Calculated properties

| formula | space group | case | functional | remark | result | observed |
|---|---|---|---|---|---|---|
| BaAuMg<sub>2</sub>Si | I4mm, No. 107 | constrained to the BaAuIn<sub>2</sub>Si lattice | r2SCAN | - | phonon resistivity ρ<sub>ph</sub> perpendicular to c at T = 300 K 24.52 μΩ·cm; c-axis electron-phonon resistivity at 300 K 15.24 μΩ·cm; electron-phonon coupling constant λ 0.296; conduction-electron mean free path at 300 K 9.706 nm | - |
| TiIrBi | F-43m | at 2 GPa | HSE06 | - | lattice parameter a 6.209 Å; theoretical density 12.46 g/cm3; avg. NN distance r<sub>NN</sub> 2.689 Å; avg. NN distance at the Bi site (4 neighbors) 2.689 Å | - |
| InCrO2 | R-3m | +1.5% biaxial strain in the (11-20) plane, other dimensions held | r2SCAN | - | density of electronic states g(E) within roughly 0.2 eV on either side of the Fermi level 0.039 states/eV per atom; maximum local spin moment 2.615 μ_B; ΔE vs. the undeformed cell 7.018 meV per atom; direction-averaged in-plane stress σ<sub>ip</sub> (positive for tension) 5.655 GPa | - |
| Pt<sub>2</sub>CdGa<sub>2</sub> | P-3m1, No. 164 | - | HISS | - | computed electronic band gap 0.00 eV | - |
| Cd<sub>2</sub>ZnSe<sub>3</sub> | Cc, No. 9 | - | Stillinger-Weber (force field) | - | maximum zone-centre vibrational frequency of the computational cell 311.8 cm⁻¹ | - |
| CaPb<sub>3</sub>Ga<sub>4</sub>O<sub>10</sub> | P1, No. 1 | - | HSE06 | - | computed electronic band gap 2.67 eV | - |
| Rb<sub>3</sub>Al<sub>2</sub>GaBi<sub>3</sub>H<sub>3</sub> | R3, No. 146 | - | r2SCAN | - | direction-averaged hole mass m<sub>h</sub> (harmonic mean) 0.095 m0; maximum zone-centre vibrational frequency of the computational cell 1614 cm⁻¹; energy of mixing ΔE<sub>mix</sub> (reference states: RbGaBiH and RbAlBiH, both in space group P3m1) 1.933 meV per atom | - |
| Zr2Ru3Si | R-3m | - | PBEsol+DMFT | - | largest screened d-shell local moment in the paramagnetic phase 0.113 μ_B; largest equal-time local magnetic moment of any d shell 1.501 μ_B; quasiparticle mass enhancement 1.121 | - |
| FeNi5 | Cmmm | - | MACE-MPA-0 (machine-learned potential) | without LO-TO splitting | highest-frequency Γ mode without LO–TO splitting 263 cm⁻¹ | - |
| SrAg<sub>2</sub>S<sub>2</sub> | I4/mmm, No. 139 | - | PBEsol | - | theoretical density 5.959 g/cm3; avg. NN distance r<sub>NN</sub> 2.756 Å; lattice parameter a 3.921 Å; lattice parameter c 13.32 Å; avg. NN distance at the Sr site (8 neighbors) 3.174 Å | - |
| SrAgPd<sub>2</sub>Ga | I-4m2, No. 119 | - | PBEsol | doubtful | Drude plasma energy ħω_p along the c axis 2.494 eV; ρ<sub>0λ</sub> along c 40.47 10⁻¹⁶ Ω m² | - |
| TaV<sub>2</sub> Laves phase | Fd-3m, No. 227 | -2% [110] uniaxial strain | r²SCAN+SOC | - | V/N 14.8 Å^3/atom | unstrained TaV2 (Fd-3m): volume = 15.29 Å³/atom (diffraction) |